Computed values

We ran HSE06 on the (100) surface plane of BiIn₃Ba (#107) (film 4.9 angstroms in thickness) and found that its calculated band gap is 0.00 eV.
When Ga substituting for Tl (site 1 of 2) in TlInBr3 (R3) (1 in 6) is calculated with OFR2, the substitution energy is 0.96 eV.
We ran r2SCAN on Zn₃Zr₂Sc (#123) and found that its lattice constant a is 3.309 Å and its lattice constant c is 10.06 Å.
When AgMoZr₆ (#12) is calculated with PBEsol (remark: doubtful: it relaxed to a cell whose proportions differ from the given one's by over 8%), the elastic constant C33 is 144.9 GPa, the elastic constant C44 is 52.10 GPa, the Poisson's ratio (Hill average) is 0.336, the longitudinal speed of sound in a polycrystal is 4.723 km/s, the transverse speed of sound in a polycrystal is 2.346 km/s and the elastic Debye temperature is 287.1 K.
We ran HSE12s on LiCl (P63/mmc) and found that its calculated smallest direct gap is 7.928 eV. When LiCl (Fm-3m) is measured, the band gap is 9.4 eV.
When MoBaSbO₆ (#149) is calculated with SCAN+rVV10, the density of states within about 0.4 eV of the Fermi level is 0.247 states/eV per atom.
When Pt substituting for Ni (next to 8 Ni and 4 Si) in VNi6Si (P4/mmm) (8.33% Pt) is calculated with r2SCAN (remark: doubtful: the average over energy may be far from the value at the Fermi level itself, and can even change the other way), the density of states within about 0.4 eV of the Fermi level is 0.799 states/eV per atom.
We ran r2SCAN on Hg substituting for Zn (4-fold site) in Ca2Zn3GaGe4 (C222) (1 in 9) and found that its density of states within about 0.4 eV of the Fermi level is 0.201 states/eV per atom.
When Au₃Cu₄CoRu (#44) is calculated with r2SCAN, the net moment is 0.44 μB/atom.
We ran r2SCAN+D3(BJ) on a Li_Se center (site 1 of 2) in 2H ε-gallium selenide (substituted fraction x = 1/16) and found that its largest spin moment on one atom is 0.094 μB.
We ran HSE06 on a neutral Y_Zn center (14-fold site) in Zn₄Y₃Mg (#166) (simulation box of 32 atoms) and found that its density of states within about 0.4 eV of the Fermi level is 0.539 states/eV per atom.
When the (100) surface plane of MnCuCs₂Cl₆ (#139) (film 7.2 angstroms in thickness) is calculated with HSE06, the ionization energy is 6.17 eV.